Calculated properties

Compound & Symmetry & System & Method & Result & expt. \\
\hline
L10 AuCu & P4/mmm & +0.8% uniaxial strain along [110] & r²SCAN & unit-cell parameter a 2.848 Å; lattice constant c 3.584 Å; ρ$_{calc}$ 14.88 g cm⁻³; mean nearest-neighbour distance 2.690 Å; shortest Cu–neighbor distance in the first coordination shell 2.690 Å; longest Cu–X distance (X = first-shell neighbor) 2.848 Å & unstrained AuCu (tetra-auricupride, P4/mmm): density 15.03 g/cm³; unstrained AuCu (P4/mmm): a = 2.8, c = 3.67 Å (diffraction) \\
perovskite YScO$_{3}$ & - & -1% uniaxial strain along [001] & r²SCAN & unit-cell parameter a 5.737 Å; cell parameter along the b axis 7.956 Å; lattice constant c 5.375 Å; ρ$_{calc}$ 4.924 g cm⁻³; mean nearest-neighbour distance 2.117 Å; shortest Sc–neighbor distance in the first coordination shell 2.078 Å & unstrained YScO3 (perovskite, Pnma): density 4.931 g/cm³ (from unit-cell volume) \\
Pd$_{3}$Cu$_{7}$ & C2/m & +1.2% uniaxial strain along [001] & r²SCAN & unit-cell parameter a 13.31 Å; cell parameter along the b axis 3.705 Å; lattice constant c 5.261 Å; ρ$_{calc}$ 10.05 g cm⁻³; mean nearest-neighbour distance 2.565 Å; shortest Cu–neighbor distance in the first coordination shell 2.551 Å & - \\
Mg2Hg3Zn2Te7 & R3m & -1.5% biaxial strain in the (10-10) plane & r²SCAN & unit-cell parameter a 4.562 Å; lattice constant c 76.84 Å; ρ$_{calc}$ 6.116 g cm⁻³; mean nearest-neighbour distance 2.733 Å; shortest Zn–neighbor distance in the first coordination shell 2.644 Å; longest Zn–X distance (X = first-shell neighbor) 2.740 Å & - \\